Calculated properties

## orthorhombic O4 V1 Y1 (Cmcm, orthorhombic)
GGA-PBEsol results
volume: 14.8 Å³ per atom
lab value: O4 V1 Y1 (I41/amd): volume = 13.28 Å³/atom (diffraction)

## orthorhombic Al2 As1 Ga1 P2 (Imm2, orthorhombic)
r²SCAN+rVV10 results
volume: 21.1 Å³ per atom

## tetragonal Al3 La1 Pt1 (I4mm, tetragonal)
sX-LDA results
volume: 19.7 Å³ per atom

## monoclinic Ag2 La1 Te4 Y1 (P2_1, monoclinic)
MACE-MPA-0+D3(BJ) (machine-learned potential) results
volume: 29.8 Å³ per atom

## Au5Ge (C2/m)
BEEF-vdW results
remark: doubtful: it relaxed to a cell whose proportions differ from the given one's by over 8%
volume: 18.8 Å³ per atom

## monoclinic Ca1 O4 W1 (P2/c, monoclinic), (100) plane strained biaxially by -0.8%
r2SCAN meta-GGA results
volume: 12.6 Å³ per atom
lab value: unstrained Ca1 O4 W1 (I41/a): volume = 13.03 Å³/atom (diffraction)

## Heusler MnCo2Ge, at 2.5 GPa
r2SCAN meta-GGA results
volume: 11.4 Å³ per atom

## monoclinic Cu2SnS3, uniaxial strain ∥ [001]: +1%
N12 results
volume: 19.7 Å³ per atom
lab value: unstrained Cu2SnS3 (Cc): volume = 20.11 Å³/atom (diffraction)

## orthorhombic Pd1 Pt1 Ti2 (Cmmm, orthorhombic)
MACE-MPA-0 (machine-learned potential) results
volume: 15.6 Å³ per atom

## Ti2Sn (P63/mmc)
DFT-LDA results
volume: 17.1 Å³ per atom
lab value: volume = 17.81 Å³/atom (diffraction)

## tetragonal Pb4 Pd1 Pt1 (P4/mmm, tetragonal)
HISS results
volume: 25.2 Å³ per atom

## tetragonal K2 Li2 S1 Se1 (P4mm, tetragonal)
PET-OMat-S (machine-learned potential) results
volume: 23.5 Å³ per atom